Calculated properties

According to HSE06, AgMg5 (space group I4/mcm) (on the lattice of AgCd5) has a density of states within about 0.4 eV of the Fermi level of 0.337 states/eV per atom.
According to PBEsol, trigonal InGa3As3Sb (space group P3m1) has a shear modulus (Hill average) of 31.41 GPa, a Young's modulus (Hill average) of 80.07 GPa, an elastic constant C11 of 102.4 GPa, an elastic constant C12 of 42.60 GPa, an elastic constant C13 of 28.70 GPa and an elastic constant C33 of 128.2 GPa.
According to r²SCAN, trigonal Au4In3Sn2Sb (space group P3m1) has an energy of formation of -0.18 eV/atom.
According to PET-MAD-S 1.6 (machine-learned potential), monoclinic SrTeF6 (space group C2/m) has a volume of 20.9 Å³/atom.
According to r²SCAN, hexagonal TaN (space group P6_3mc) has a volume of 13.0 Å³/atom. When TaN (P6/mmm) is measured, the volume is 11.28 Å³/atom (diffraction).
At the r2SCAN+rVV10 level, monoclinic C22Cl14 (space group C2/m) shows a mean electron mass of 1.23 m_e.
According to PBEsol, monoclinic Na2AuCoO4 (space group Pm) (under an applied pressure of 8 GPa) has a volume of 11.9 Å³/atom.
At the PBEsol level, Cr3Si (space group Fm-3m) shows a density of states within about 0.2 eV of the Fermi level of 0.873 states/eV per atom, a mean Fermi velocity of 2.926 10⁵ m/s, a spin polarisation near the Fermi level of -2.04 %, a shear modulus (Hill average) of 93.27 GPa, a Young's modulus (Hill average) of 246.8 GPa and an elastic constant C11 of 300.9 GPa. In the lab, Cr3Si (Pm-3n) shows a shear modulus of 137 GPa and a Young's modulus of 351 GPa.
According to GFN1-xTB (tight binding), trigonal ZrPt4S7Se3 (space group P3m1) (-0.8% (0001) biaxial strain) has a calculated smallest direct gap of 0.409 eV.
According to PBEsol, monoclinic BaSbO3 (space group C2/m) (+1.5% [001] uniaxial strain) (remark: doubtful) has a mean electron mass of 0.26 m_e.
At the r²SCAN level, trigonal W2Mo2CrN5 (space group P3m1) (P3m1 ordered phase, 9% dissimilar pairs) shows a density of states within about 0.4 eV of the Fermi level of 0.666 states/eV per atom.
According to PBEsol, trigonal Ga6NP4As (space group P3m1) has a lowest optical phonon at the zone centre (negative if imaginary) of 48.18 cm⁻¹.
According to LDA, tetragonal CrTe (space group I-4m2) (remark: not the ground state) has a density of states within about 0.4 eV of the Fermi level of 0.489 states/eV per atom, a largest spin moment on one atom of 3.151 μB, a magnetocrystalline anisotropy (positive for an easy axis) of 0.373 meV/atom, a magnetocrystalline anisotropy per volume (positive for an easy axis) of 2.487 MJ/m³ and an orbital moment of the most magnetic element of 0.019 μB. As measured, CrTe (NiAs type, P63/mmc) has an ordered moment of 2.45 μB (for Cr). As measured, CrTe (phase not stated) has a magnetic anisotropy constant of 0.55 MJ/m³ (single crystal, 4 K, torque).
At the rVV10 level, monoclinic C28H16N2 (space group C2/c) (under an applied pressure of 3 GPa) shows a volume of 8.7 Å³/atom. Measurements on C28H16N2 (C2/c) at ambient pressure find a volume of 10.38 Å³/atom (190 K, diffraction).
At the MS-B86bl level, hexagonal Hf3Rh2AuAl3 (space group P-62m) shows a volume of 17.2 Å³/atom.
At the PET-OMat-S (machine-learned potential) level, orthorhombic Zr3Co4Ge4 (space group Immm) shows a volume of 15.1 Å³/atom.